Calculated properties

According to strained cells' levels (r2SCAN, without spin-orbit coupling), I1 Na1 Ni1 O6 (P312) has an electron DP constant of 2.7 eV.
According to r2SCAN+D4, Se4 Ta1 Ti1 (P2/m) has a bulk elastic modulus of 37 GPa.
At the r²SCAN level, MgIn2O4 (Imma) shows a formation enthalpy of -2.14 eV/atom.
At the isotropic Eliashberg theory in r2SCAN level, C5 Hf4 Zr1 (I4/m) shows a superconducting transition temperature from isotropic Eliashberg theory of 0.0 K.
According to r2SCAN+rVV10, As1 Ge1 S1 (P1̄) has a shear modulus G of 14 GPa and an elastic modulus of 36 GPa.
According to r²SCAN, Mg2Pd5Te (Pbam) has a ρ of 9.07 g/cm³, an energy relative to competing phases of 16 meV/atom, a cohesive energy Ec of 3.83 eV/atom and a density of states at the Fermi level of 0.44 per eV per atom.
According to r²SCAN, Co1 La2 Sr1 (R3m) has a bulk elastic modulus of 22 GPa.
According to r²SCAN, B4 Ti1 V1 (P6/mmm) has a r2SCAN resistivity of a square wire of width 8 nm at room temperature, including any spin-orbit correction of 17.8 micro-ohm cm, a Drude relaxation time at room temperature (r2SCAN, with any spin-orbit correction) of 19.0 fs, a phonon contribution to the resistivity at 77 K from Ziman's formula with the r2SCAN functional and any spin-orbit coupling (SOC) correction of 0.30 micro-ohm cm, a Drude plasma frequency from r2SCAN, SOC-corrected where applicable of 5.68 eV, a (1/ρ)(dρ/dT) of the phonon-limited resistivity at room temperature in r2SCAN with any SOC correction of 0.505 % per K and a resistivity anisotropy ρ_max/ρ_min of 1.17.
According to r2SCAN's bands fitted to HSE06's (with spin-orbit coupling), Hg1 Mg1 P4 Si2 (I4̄) has a band-gap energy of the bands employed, from HSE06 with spin-orbit coupling (SOC) of 2.20 eV.
At the r2SCAN+rVV10 level, Ca5 Cu2 N4 (P4/ncc) shows a ρ of 3.29 g/cm³, an energy relative to competing phases of 1 meV/atom and a cohesive energy Ec of 4.33 eV/atom.
At the r2SCAN+rVV10 level, BaP4Te2 (Pnma) shows a volume of 27.3 A^3/atom. In the lab, it shows a volume of 27.01 Å³/atom (diffraction).
At the r²SCAN level, Hf2 Mn3 Nb1 (P2₁/m) shows a formation enthalpy of 0.02 eV/atom.